Computed values

crystal; method; ρ_calc [g/cm3]; average nearest-neighbor distance [angstrom]; a [angstrom]; unit-cell edge length c [angstrom]; average of the 4 shortest interatomic distances from the Ge site [angstrom]; experimental value
α-germanium(IV) nitride; DFT (LDA); 5.317; 1.823; 8.176; 5.911; 1.830; density = 5.25 g/cm³ (α), a = 8.202, c = 5.941 Å (powder)